Calculated properties

* trigonal MgZn₃S₃Se in P3m1, no. 156: DFT-PBEsol energy of formation -0.92 eV/atom
* monoclinic WReO₆ in P2₁/m, no. 11, at the lattice parameters of WMoO₆: r²SCAN+rVV10 density of states within about 0.4 eV of the Fermi level 0.187 states/eV per atom
* trigonal GaAlP₂ in P3m1, no. 156, uniaxial [0001] strain of -1.6%: PET-MAD-S 1.6 (machine-learned potential) lowest optical phonon at the zone centre (negative if imaginary) 95.60 cm⁻¹
* Rb2FCl in P4/mmm: DFT-PBE computed band gap 4.90 eV
* tetragonal Y₂AsPSe₈ in I4̄m2, no. 119: vdW-DF-cx volume 28.6 Å³/atom
* zinc-blende GaSb in F-43m, -2.4% uniaxial strain along [001]: DFT (LDA) energy relative to the unstrained cell 3.160 meV/atom, uniaxial stress, positive in tension -1.437 GPa
* monoclinic RhBi₂ in P2₁/c, no. 14, biaxially strained by -1.5% in the (001) plane: DFT-r2SCAN longest distance from Rh to its first shell of neighbours 2.792 Å, strain normal to the (001) plane 1.293 %
* fersmite (CaNb₂O₆), biaxially strained by +1.5% in the (001) plane: DFT (LDA) longest distance from O to its first shell of neighbours 2.057 Å, strain normal to the (001) plane -1.093 %
* monoclinic ZnAl in Cm, no. 8: DFT-PBE density of states within about 0.2 eV of the Fermi level 0.320 states/eV per atom
* spinel CoRh₂O₄, biaxially strained by -1% in the (001) plane: DFT-r2SCAN largest spin moment on one atom 2.550 μB, energy relative to the unstrained cell 1.958 meV/atom, mean in-plane stress, positive in tension -2.565 GPa; vs experiment: unstrained CoRh2O4 (cubic spinel, Fd-3m): ordered moment = 3.11 μB (for Co, 4 K, neutron powder diffraction)
* rhombohedral InGaO₃ in R32, no. 155, biaxially strained by -2.25% in the (0001) plane: PET-OMat-S (machine-learned potential) energy relative to the unstrained cell 12.91 meV/atom, mean in-plane stress, positive in tension -8.114 GPa
* rhombohedral In₆GaTe₆Se in R3m, no. 160: DFT-PBEsol energy of formation -0.29 eV/atom
* hexagonal Ni₄MgGe in P6̄m2, no. 187, at p = 10 GPa: rSCAN density of states within about 0.2 eV of the Fermi level 0.574 states/eV per atom
* orthorhombic CoPtNi₂ in Pmmm, no. 47: MACE-MPA-0 (machine-learned potential) energy of formation -0.03 eV/atom
* tetragonal NbSi₃C₄ in P4̄m2, no. 115: GFN1-xTB (tight binding) volume 12.0 Å³/atom
* Pd2GeSi in P21/m: DFT-PBEsol energy of formation -0.55 eV/atom
* chalcopyrite AgAlTe₂: DFT-PBEsol mean electron mass 0.10 m_e
* CdCl2 in R-3m: r²SCAN+D3(BJ) energy of formation -1.42 eV/atom; vs experiment: formation enthalpy = -93.6 kcal/mol (CdCl2 type, 298 K)
* HfZrSn2O8 in I-4: DFT-r2SCAN mean electron mass 0.45 m_e
* orthorhombic Mn₂CoO₃ in Immm, no. 71: MACE-MPA-0 (machine-learned potential) volume 11.2 Å³/atom
* orthorhombic Cu₃Mn in Pmmm, no. 47: DFT-PBE (remark: not the ground state; doubtful: it includes the strain energy of another functional's geometry) energy of formation 0.10 eV/atom
* hexagonal Ga₂ScN₃ in P6₃mc, no. 186: DFT-PBE volume 12.7 Å³/atom
* tetragonal SrPbZr₂O₆ in I4̄2m, no. 121, +3% strain along [100], no Poisson relaxation: PBE0@PBE computed smallest direct gap 5.826 eV
* orthorhombic CuInAsCl in I2₁2₁2₁, no. 24: DFT-PBEsol volume 24.1 Å³/atom